Computed values

SevenNet-l3i5 (machine-learned potential) run on pyrite-type GeN₂, at 10 GPa finished: volume = 8.6 Å³ per atom
HSE12s run on As₃B₃In₂Sb₂ (Imm2), at 16 GPa finished: volume = 17.7 Å³ per atom
DFT-r2SCAN run on Cu₂Sn₂Sr (C2/m), +1% uniaxial strain along [001] finished: volume = 22.5 Å³ per atom
DFT-r2SCAN run on As₂Ga₂In₅P₅ (R3m), -1.5% biaxial strain in the (0001) plane finished: volume = 24.4 Å³ per atom
DFT-r2SCAN run on Mg₂Se₄TeZn₃ (Imm2), at 8 GPa finished: volume = 22.6 Å³ per atom
DFT-PBEsol run on Zr2WN (P63/mmc) finished: volume = 15.6 Å³ per atom
DFT-r2SCAN run on Al4InNPAs3 (Cm) finished: volume = 20.5 Å³ per atom
PET-OMAD-S (machine-learned potential) run on Ti3Pd (Pm-3n) finished: volume = 15.6 Å³ per atom
DFT-r2SCAN run on SiGe (Pmma), +3% biaxial strain in the (010) plane finished: volume = 22.4 Å³ per atom
DFT-r2SCAN run on AsBiIn₃P (Imm2) finished: volume = 30.6 Å³ per atom
DFT-r2SCAN run on In₄NP₃ (Cm) finished: volume = 22.9 Å³ per atom
PET-OMat-S (machine-learned potential) run on GaIr₂Mg (P4/mmm) finished: volume = 14.5 Å³ per atom
PET-OMat-S (machine-learned potential) run on Al₅Rh₃ (P-6m2) finished: volume = 14.9 Å³ per atom
PBEsol+D3(BJ) run on chalcopyrite As₂GeZn finished: volume = 22.1 Å³ per atom [lab value: volume = 22.40 Å³/atom (diffraction)]
optB88-vdW run on Bi₂PS (R-3m) finished: volume = 26.1 Å³ per atom
r2SCAN+D3(BJ) run on O (P42/mnm), at 1.5 GPa (remark: doubtful: two programs disagree under rVV10) finished: volume = 14.8 Å³ per atom
DFT-PBEsol run on AsNaO₄Zn (I-4) finished: volume = 14.4 Å³ per atom
r2SCAN+rVV10 run on F₂MoO₂ (Pmc2₁) finished: volume = 19.6 Å³ per atom
rVV10 run on Ga2TeS (P63mc), +0.8% biaxial strain in the (0001) plane finished: volume = 27.3 Å³ per atom
DFT-HSE06 run on Ti2InB6 (R-3m) finished: volume = 9.3 Å³ per atom
DFT-r2SCAN run on PtZn₅ (P2/m) finished: volume = 14.0 Å³ per atom
r2SCAN+D3(BJ) run on CdI₆Pb₂ (P-31m), -0.75% biaxial strain in the (0001) plane finished: volume = 40.7 Å³ per atom
DFT-r2SCAN run on GaB2NAs2 (P3m1) finished: volume = 13.1 Å³ per atom
DFT-PBEsol run on Lu2AuCuGe2 (P3m1) finished: volume = 18.4 Å³ per atom
PET-OMat-S+D3(BJ) (machine-learned potential) run on HgMgTe₂ (P-4m2), +1% biaxial strain in the (001) plane finished: volume = 34.2 Å³ per atom
rVV10 run on Re3S5Te (Cm) finished: volume = 19.4 Å³ per atom
DFT-PBEsol run on O₈SnSr₂Ti₂ (C2/m) finished: volume = 13.8 Å³ per atom
HISS run on CNTiV (R3m), at 7.5 GPa finished: volume = 8.8 Å³ per atom
DFT-PBEsol run on AlGa₂Ir₃ (P4/mmm) finished: volume = 13.6 Å³ per atom
PET-OMat-S (machine-learned potential) run on Al₃As₂Sb (Imm2) finished: volume = 25.6 Å³ per atom
DFT-r2SCAN run on RuPd2NiGe2 (P-4m2) finished: volume = 14.4 Å³ per atom
PET-MAD-S 1.6 (machine-learned potential) run on Ga₂MgN₄Si (Pmm2) finished: volume = 11.1 Å³ per atom